DFT results

## orthorhombic PtSi in Pnma
OFR2 results
volume: 15.0 Å3/atom
observed: volume = 14.95 Å³/atom (diffraction)

## hexagonal InGaO3 in P63/mmc
HSEsol results
volume: 11.2 Å3/atom
observed: volume = 11.42 Å³/atom (diffraction)

## Al3 Pd2 Sm1 in P6/mmm
optB86b-vdW results
volume: 17.8 Å3/atom
observed: volume = 17.76 Å³/atom (diffraction)

## As1 Sb1 in R3m
DFT-PBE results
volume: 26.8 Å3/atom
observed: As1 Sb1 (R-3m): volume = 25.35 Å³/atom (diffraction)

## Co1 Ga3 in P42/mnm
DFT (LDA) results
volume: 14.7 Å3/atom
observed: volume = 15.60 Å³/atom (diffraction)

## strontianite (SrCO3) in Pnma
HSE06+D3 results
volume: 12.7 Å3/atom
observed: volume = 12.84 Å³/atom (diffraction)

## K2 Pd1 Se10 in Pbam
HSE06+D3 results
volume: 27.3 Å3/atom

## KSb in P21/c
DFT-PBEsol results
volume: 37.4 Å3/atom
observed: volume = 37.39 Å³/atom (diffraction)

## orthorhombic LaFeO3 in Pnma
LAK results
volume: 12.5 Å3/atom
observed: volume = 12.14 Å³/atom (275 K, diffraction)

## B3 N1 O10 Pb3 in Pnma
MS2 results
volume: 13.6 Å3/atom
observed: volume = 13.46 Å³/atom (293 K, diffraction)

## Bi2Mo3O12 in P21/c
HSE06+D3 results
remark: D3 may have made this false
volume: 13.8 Å3/atom
observed: volume = 14.13 Å³/atom (296 K, diffraction)

## spinel MnCr2S4 in Fd-3m
optB86b-vdW results
volume: 17.7 Å3/atom
observed: volume = 18.45 Å³/atom (diffraction)